Simulation summary

Task: estimate the vdW-DF-C09 result for a (11-20)-oriented NiPtBi2 surface [P-3m1] (thickness t = 10.7 Å).
Answer: calculated band gap 0.00 eV

Task: estimate the HSE result for a (100)-oriented ZnIn2SnSb4 surface [I-42m] (thickness t = 6.4 Å).
Answer: calculated band gap 0.56 eV

Q: What does r²SCAN give for the (010) surface of CrRh5 [Cmmm] (22.4 Å film)?
A: The calculated band gap is 0.00 eV.

Q: What does HSE give for a sheet of SnGe5S4Se8?
A: The calculated band gap is 0.79 eV.

Q: What does HSE give for a (110)-oriented Mg3La4Sc surface [P4/mmm] (thickness t = 13.7 Å)?
A: The calculated band gap is 0.00 eV.

Q: What does HSE06+D3(BJ) give for an atomically thin sheet of VPtSe4 [C2/m] (layer count 2)?
A: The calculated band gap is 0.78 eV.

Task: estimate the HSE result for an atomically thin sheet of SiSb2Te4 [R-3m] (layer count 2).
Answer: calculated band gap 0.60 eV

Task: estimate the HSE result for the (11-20) surface of ScInO [R-3m] (10.3 Å film).
Answer: calculated band gap 0.00 eV

Task: estimate the GGA-PBEsol result for HfZr5P2As2 [Cm].
Answer: calculated band gap 0.00 eV

Task: estimate the GGA-PBEsol result for LiCu2TaSe4 [P-42m].
Answer: calculated band gap 1.50 eV

As measured, bulk FePd3 (Pm-3m) has a band gap of 0 eV (a metal, no gap).
Task: estimate the GGA-PBEsol result for a (311)-oriented L12 FePd3 surface (thickness t = 5.8 Å).
Answer: calculated band gap 0.00 eV

Task: estimate the HSE result for the (11-20) surface of PbSnPo2 [R-3m] (6.9 Å film).
Answer: calculated band gap 0.00 eV

Task: estimate the rVV10 result for Cu3Al2InSe6 [C2].
Answer: calculated band gap 0.28 eV

Task: estimate the HSE result for MgAsP [Pna2_1].
Answer: calculated band gap 1.98 eV

In the lab, bulk Cu2SiS3 (Cc) shows a band gap of 2.56 eV (powder).
Q: What does GGA-PBEsol give for a (100)-oriented Cu2SiS3 surface [Cmc2_1] (thickness t = 16.2 Å)?
A: The calculated band gap is 1.43 eV.

Task: estimate the HSE12+SOC result for a (010)-oriented Ag3AuS2 surface [Ibam] (thickness t = 6.3 Å).
Answer: calculated band gap 2.95 eV